Simulation summary

PET-MAD-S 1.6 (machine-learned potential) predicts that Au4GaSb2Sn in I4/mmm (remark: without LO-TO splitting) has a highest phonon wavenumber at q = 0 (without LO–TO splitting) of 158 1/cm.
HSE12 gives neutral antisite Ge on the Si sublattice in GeLa2Ni2Si in P4mm (24-atom host supercell) a DOS within ~0.4 eV of EF of 0.457 states/eV per atom.
WC gives FeNb2V3 in R-3m a DOS within ~0.4 eV of EF of 1.067 states/eV per atom.
DFT-HSE06 predicts that a neutral vacancy on the Au sublattice in AuCMn2 in P6_3/mmc (32-atom host supercell) has a DOS within ~0.4 eV of EF of 0.349 states/eV per atom, a spin polarization ratio near the Fermi energy of -21.86 %, a total spin magnetic moment of the cell of 50.53 μB and a largest atomic spin magnetic moment of 3.306 μB.
WC predicts that the L21 AlCu2Ti(110) surface (8.4-Å-thick slab) (remark: doubtful: it includes the strain energy of another functional's geometry) has a surface energy σ of 1.97 J/m^2.
DFT-HSE06 gives a neutral vacancy on the Au sublattice (13-fold site) in Au4CuGa2 in Pbam (relative to the pure elements, supercell of 28 atoms) (remark: doubtful: it includes the strain energy of another functional's geometry) a defect formation energy of 0.60 eV.
DFT-r2SCAN gives Hf substituting for Mo (site 3 of 4) in W2Mo7Pt3 in Pm (1 in 14) a substitution energy of -0.53 eV.
DFT-r2SCAN gives a two-dimensional (2D) nanosheet of GeInTe3 in P-31m (layer count 1) an IP of 5.51 eV.
HSE06+D3(BJ) gives BSSe in P-1 a theoretical largest gap near EF of 2.686 eV and a theoretical HOMO-LUMO gap of 2.686 eV.
SevenNet-l3i5 (machine-learned potential) gives the AsIn2P(010) surface in Cm (4.2-Å-thick slab) a surface energy σ of 0.43 J/m^2.
DFT-HSE06 gives GaLaRh in P6_3/mmc a theoretical band gap of 0.00 eV.
DFT-PBEsol gives the (001) surface of VW in Imma (8.7 Å film) a theoretical band gap of 0.00 eV.
r2SCAN+SOC gives the Ni2PdSn4(001) surface in C2/m (10.1-Å-thick slab) (remark: doubtful: it includes the strain energy of another functional's geometry) a surface energy σ of 1.02 J/m^2.
r2SCAN+rVV10 gives GaOSc3 in P6_3/mmc a V/N of 16.4 A^3/atom.
N12 predicts that MoN2V in Pmm2 (remark: doubtful: it includes the strain energy of another functional's geometry) has a mixing energy relative to MoN and VN in the P-6m2 structure of -25.38 meV per atom.
DFT-HSE06 gives a neutral Pb vacancy (site 1 of 4) in Mg3Pb4S3Se4 in R3m (42-atom cell, from the pure elements) (remark: doubtful: it includes the strain energy of another functional's geometry) a defect formation energy of 2.07 eV.
r2SCAN+rVV10 predicts that P on the Si site (site 3 of 4) in GeSi3 in P-4m2 (site fraction 1/24) has a substitution energy of 0.26 eV.
DFT (LDA) predicts that F6KMnRb2 in I4/m has a largest atomic spin magnetic moment of 3.814 μB.
HSE12 predicts that HgS3SeZn3 in P3m1 has a theoretical largest gap near EF of 1.766 eV and a theoretical HOMO-LUMO gap of 1.766 eV.
rVV10 gives a two-dimensional (2D) nanosheet of AsClTe in P6_3mc (2L) a theoretical direct band gap of 0.655 eV.
vdW-DF2 predicts that the CdPb3SnTe5(010) surface in Cm (9.0-Å-thick slab) has an IP of 5.10 eV.
DFT (LDA) gives S2SeTe2Zn5 in R3m (remark: doubtful: it includes the strain energy of another functional's geometry) an E_f of -0.60 eV/atom.
TM gives the AlGa2Sb3(10-10) surface in P6_3mc (11.2-Å-thick slab) an electron affinity (EA) of 4.04 eV.
r2SCAN+SOC predicts that the LiPbRhZr(110) surface in F-43m (6.9-Å-thick slab) has a work function φ of 3.16 eV.
PBE0 predicts that Lu2O7Ti2 in C2/m has a theoretical largest gap near EF of 6.385 eV and a theoretical HOMO-LUMO gap of 6.385 eV.
DFT-PBEsol gives BaPb3 in R-3m a V/N of 32.5 A^3/atom.
PET-OMat-S (machine-learned potential) gives Ba4CuZn in P4/mmm (remark: without LO-TO splitting) a highest phonon wavenumber at q = 0 (without LO–TO splitting) of 98 1/cm.
AM05 gives the (100) surface of HfNbTi2O8 in Cmmm (9.9 Å film) a DOS within ~0.2 eV of EF of 0.350 states/eV per atom, a spin polarization ratio near the Fermi energy of 25.30 % and a largest atomic spin magnetic moment of 0.566 μB.
DFT (LDA) gives the (111) surface of La6In2N in Fm-3m (5.8 Å film) a work function φ of 3.14 eV.
DSH predicts that ClInS4Sb2 in P-1 has a theoretical band gap of 1.85 eV. Experimentally, ClInS4Sb2 (C2/m) has a band gap of 1.8 eV (UV-vis diffuse reflectance).
DFT-HSE06 gives Co6Hf2Si6Zr in C2/m a DOS within ~0.4 eV of EF of 0.292 states/eV per atom.
SevenNet-0 (machine-learned potential) predicts that CuLi5O4 in C2/m has an E_f of -1.57 eV/atom.